Calculations on Cd2Al4Se7S (R3m) with PBE+D3(BJ) yield a calculated band gap of 1.6 eV.
With DFT (LDA), we obtain for the (1 0 0) facet of HfO2 (hafnium dioxide) (Pca2_1, orthorhombic) (5.2 Å thick) (remark: doubtful: the cells may differ in a second way, such as a distortion that only some of them made, so their differences needn't come from the stated change) a calculated band gap of 3.9 eV. In the lab, bulk HfO2 (phase not stated) shows a band gap of 5.8 eV.
With DFT (LDA), we obtain for a (0 1 0)-oriented ordered RhSi0.5Ge0.5 surface (Pmc2_1, orthorhombic) (19.3 Å thick) a calculated band gap of 0.0 eV.
With DFT (PBE), we obtain for a (1 1 0)-oriented CsCl-type MoTa surface (4.5 Å thick) a calculated band gap of 0.0 eV.
Calculations on Na2Zn3Te4 (P-43m) with rSCAN yield a calculated band gap of 1.4 eV.
With rev-vdW-DF2, we obtain for hcp yttrium a calculated band gap of 0.0 eV. As measured, it has a band gap of 0 eV (α, a metal, no gap).
With PBE+D3(BJ), we obtain for the (100) surface of MgSiO3 (C2/m) (18.5 Å film) a calculated band gap of 4.6 eV. Measurements on bulk MgSiO3 (enstatite, Pbca) find a band gap of 8.8 eV (300 K, normal-incidence specular reflectance).
With DFT (LDA), we obtain for a nanosheet of 4H-cadmium(II) iodide (number of layers: 2) a calculated band gap of 2.3 eV. Measurements on bulk CdI2 (P63mc) find a band gap of 3.47 eV (an indirect gap, at an unstated temperature, from the absorption edge).
Calculations on a (11-20)-oriented ordered Mg0.5Cd0.5S surface (P3m1, trigonal) (8.2 Å thick) with hybrid DFT (HSE06) yield a calculated band gap of 3.5 eV.
With HSEsol, we obtain for the scandium yttrium aluminum oxide ScY2AlO6 (P-6m2, hexagonal) a calculated band gap of 4.8 eV.
Calculations on the yttrium scandium indium nitride YScInN3 (P3m1, trigonal) with hybrid DFT (HSE06) yield a calculated band gap of 2.2 eV.
With hybrid DFT (HSE06), we obtain for W2MoSi6 (C222) a calculated band gap of 0.3 eV.
With DFT (LDA), we obtain for the (0001) surface of Li3Ga2 (R-3m) (4.6 Å film) a calculated band gap of 0.0 eV.
Calculations on ordered Si0.625Ge0.375 (P-43m, cubic) with B3LYP yield a calculated band gap of 1.7 eV.
Calculations on cotunnite-type calcium dihydride with GLLB-SC yield a calculated band gap of 5.8 eV.
Calculations on a (1 0 0)-oriented ordered Ga0.2Al0.8As surface (I-4, tetragonal) (4.5 Å thick) with hybrid DFT (HSE06) (remark: doubtful: the step to a band edge, which was taken from another method's bands, may not hold here) yield a calculated band gap of 0.6 eV.
Calculations on ordered AlP0.75As0.25 (Amm2, orthorhombic) with GW (G₀W₀@PBE) yield a calculated band gap of 2.0 eV.
With DFT (LDA), we obtain for a sheet of Mo2ReS5Se (Cm) (1 layer) a calculated band gap of 0.0 eV.
With DFT (PBEsol), we obtain for Pd3Pt2NiSiGe2 (Pm) a calculated band gap of 0.0 eV.
With PW91, we obtain for a (110) thin film of titanium iron antimonide TiFeSb (film thickness ~8 Å) a calculated band gap of 0.0 eV.
With HSE06@PBE, we obtain for the yttrium indium aluminum oxide YInAl2O6 (R3, rhombohedral) a calculated band gap of 4.8 eV.
Calculations on the (1 0 0) facet of Mn2Sb (dimanganese antimonide) (P4/nmm, tetragonal) (9.7 Å thick) with DFT (r2SCAN) (remark: not the ground state) yield a calculated band gap of 0.0 eV.
Calculations on the tungsten titanium oxide WTiO4 (Cmmm, orthorhombic) with DFT (LDA) yield a calculated band gap of 0.0 eV.
With HSE06@PBE, we obtain for Ge2N4Si (P2_1/m, monoclinic) a calculated band gap of 4.4 eV.